DFT results

* Mn₂CdI₆ (C2/m, no. 12): r²SCAN+U+rVV10 energy above the convex hull 81 meV atom⁻¹, volumetric mass density 4.65 g/cm³, energy of formation including the spin-orbit interaction -0.705 eV/atom
* PuCl₃ (R3̄, no. 148): r²SCAN+rVV10 V/N 32 Å³/atom; vs observed: PuCl3 (P63/m): volume = 24.99 Å³/atom (diffraction)
* LiCu2PdCl6 (P1): r²SCAN hole effective mass at 16 degrees from the direction perpendicular to the ab plane 5.4 m_0, hole mass 14° off [110] 6.3 m_0, hole mass 12° off [11̄0] 15 m_0
* C₂₄H₂₆N₂O₁₄Zn₂ (P1̄, no. 2): r²SCAN+rVV10 per-atom electron population of the occupied C(2p) states 2.5, DOS-weighted average of E − E_VBM over occupied C 2p states -5.75 eV, per-atom electron population of the occupied O(2p) states 4.8, DOS-weighted average of E − E_VBM over occupied O 2p states -4.55 eV
* CuLi₆B₄O₁₀ (P1, no. 1): r²SCAN shifted to the HSE06 gap 589 nm refractive index along an indicatrix axis inclined at 22° to b 1.53, refractive index approximately perpendicular to (001) at a wavelength of 589 nm 1.64, RI at 589 nm (vibration direction 36° from a) 1.69
* MoRhO₄ (I4₁md, no. 109): r²SCAN+U mean Bader basin volume V_Bader of Rh 11.5 Å3, mean Bader basin volume V_Bader of Mo 9.7 Å3, mean Bader basin volume V_Bader of O 11.1 Å3
* In₄CuPd₁₅ (P4/mmm, no. 123): r²SCAN maximum ρλ over the transport axes 20.9 ×10⁻¹⁶ Ω m²
* V₈Nb₃Sb (P3m1, no. 156): r²SCAN density of states at the Fermi level with spin-orbit coupling 1.07 per eV per atom